Simulation summary

Formula  Space group  Case  observed  Functional  Remark  Result
trigonal PtNi3Si5  P3m1, no. 156  gallium on the silicon site (site 5 of 5), 1-in-20 replacement  -  HSE06  -  substitutional energy 0.2 eV
orthorhombic CrPd6Zn  Pmmm, no. 47  gold on the palladium site (next to 2 Cr, 8 Pd and 2 Zn), 1-in-24 replacement  -  r²SCAN  -  electronic density of states near the Fermi level (within about 0.4 eV) 0.889 states/eV per atom; M_tot per cell 0.002 Bohr magnetons; largest local magnetic moment (spin contribution) 3.478 Bohr magnetons
τ-manganese aluminum  P4/mmm, no. 123  tantalum on the manganese site, 1-in-16 replacement  -  PBEsol  doubtful  M_tot per cell 34.39 Bohr magnetons
monoclinic Mg3VO4  P2/c, no. 13  neutral vanadium on the magnesium site (site 2 of 3), 32-atom simulation cell, with respect to the elemental phases  -  HSE06  doubtful: it includes the strain energy of another functional's geometry  formation energy 0.7 eV
NaCl-type stannous selenide  -  tellurium on the tin site, 1-in-16 replacement  -  HSE06  doubtful: it includes the strain energy of another functional's geometry  substitutional energy 2.0 eV
monoclinic K3InP2  C2/c, no. 15  arsenic on the phosphorus site, 1-in-8 replacement  -  HISS  -  theoretical largest spacing between adjacent energy levels near the Fermi level 1.740 eV; theoretical E_gap (HOMO-LUMO) 1.740 eV
ZrTaCo4  F-43m  Al substituting for Co, 1 in 16  -  PBEsol  -  substitutional energy -0.6 eV
trigonal MgCrF6  P312, no. 149  -  MgCrF6 (R-3): volume 12.29 Å³/atom (diffraction)  PBEsol  -  V/N 11 A^3/atom
BaNiSnGe2  I4mm  Ag substituting for Ni, 1 in 5  -  HSE06  -  electronic density of states near the Fermi level (within about 0.4 eV) 0.293 states/eV per atom
trigonal InGeGaTe3  P3m1, no. 156  neutral interstitial tellurium, simulation box of 24 atoms  -  PBEsol  -  electronic density of states near the Fermi level (within about 0.4 eV) 0.365 states/eV per atom
Rh3In4  R-3m  -  -  SCAN+rVV10  doubtful: it includes the strain energy of another functional's geometry  E_f -0.5 eV/atom
orthorhombic CaAu2GeS4  I222, no. 23  -  -  PBEsol  -  hole effective mass mh* harmonically averaged over directions 0.513 mₑ
monoclinic Mg2CdSe3 (0 1 0) surface  Cc, no. 9  6.3 Å thick film  -  LDA  -  theoretical electronic band gap 2.2 eV
orthorhombic BaTa6O16  Amm2, no. 38  -  -  LDA  -  theoretical largest spacing between adjacent energy levels near the Fermi level 2.052 eV; theoretical E_gap (HOMO-LUMO) 2.052 eV
hexagonal LaFI2  P6_3/mmc, no. 194  two-dimensional crystal, N = 2 layers  -  BLYP+D3(BJ)  -  electron affinity (EA) 3.5 eV
monoclinic La2Rh2Zn  C2/c, no. 15  -  -  r²SCAN  -  shortest interatomic distance 2.611 Å
monoclinic Sn2PtS2Se4  Cm, no. 8  -  -  r²SCAN+D3(BJ)  -  unit-cell parameter a 13.53 Å; lattice constant b 3.732 Å; c 8.770 Å; ρ 6.293 g/cm3; average distance from each atom to its closest neighbor 2.538 Å; lattice angle β of the conventional cell 104.4 °
monoclinic ordered In0.375Al0.625P0.75Sb0.25  Cm, no. 8  neutral antimony on the indium site (site 3 of 3), simulation box of 48 atoms  -  r²SCAN  -  average outward relaxation of the first-neighbor shell around the defect 0.150 Å; max. displacement of host atoms 0.357 Å
rhombohedral SrPtCuZn  R3m, no. 160  silver on the zinc site, 1-in-8 replacement  -  r²SCAN  doubtful  substitutional energy 0.9 eV
MgPd2Ga  P4/mmm  neutral Ga-on-Mg antisite, 32-atom cell, from the pure elements  -  r²SCAN+rVV10  -  formation energy 0.3 eV
rhombohedral Y8As3Te4Se  R-3m, no. 166  zirconium on the yttrium site (next to 3 As and 3 Te), 1-in-16 replacement  -  PBEsol  -  electronic density of states near the Fermi level (within about 0.4 eV) 0.396 states/eV per atom
monoclinic ZrV2SnSe8  C2, no. 5  two-dimensional crystal, thickness 1 layer  -  r²SCAN+D3(BJ)  -  average distance from each atom to its closest neighbor 2.540 Å; thickness between the outermost atoms 3.175 Å; unit-cell parameter a 6.219 Å; lattice constant b 7.364 Å
cubic ordered Hg0.75Zn0.25S  P-43m, no. 215  neutral mercury vacancy defect, 32-atom simulation cell, with respect to the elemental phases  -  r²SCAN+SOC  doubtful: it includes the strain energy of another functional's geometry  formation energy 2.7 eV
Nb2W3Mo2  R-3m  neutral W-on-Mo antisite, 28-atom cell, from the pure elements  -  rev-vdW-DF2  doubtful: it includes the strain energy of another functional's geometry  formation energy 0.1 eV
AgCu5  Cmmm  (010) surface, 5.5 Å film  -  r²SCAN+SOC  -  electronic density of states near the Fermi level (within about 0.2 eV) 0.344 states/eV per atom
orthorhombic FeSN  Pmn2_1, no. 31  -  -  rVV10  doubtful: it includes the strain energy of another functional's geometry  ΔE_mix vs. Pnnm FeN2 and Pnnm FeS2 138.4 meV atom⁻¹
Cd2STe  Cm  -  -  HSE06  -  theoretical electronic band gap 0.8 eV
LaPd2Ge  Pnma  Cu substituting for Pd, 1 in 16  -  r²SCAN+SOC  -  electronic density of states near the Fermi level (within about 0.4 eV) 0.398 states/eV per atom
cubic barium difluoride (1 1 0) surface  -  8.7 Å thick film  -  HSE06  -  electron affinity (EA) 0.6 eV
triclinic ordered In0.5Al0.5As0.25Sb0.75  P1, no. 1  -  -  HSE06  -  unit-cell parameter a 14.66 Å; lattice constant b 4.399 Å; c 7.639 Å; ρ 4.958 g/cm3; average distance from each atom to its closest neighbor 2.630 Å; lattice angle β of the conventional cell 100.1 °
trigonal SrMgZn2Ge2 (11-20) surface  P-3m1, no. 164  10.7 Å thick film  -  r²SCAN+SOC  doubtful: it includes the strain energy of another functional's geometry  surface energy γ 0.7 J/m2
Ni6ZnCdO14  R3  -  -  HSE06  -  V/N 11 A^3/atom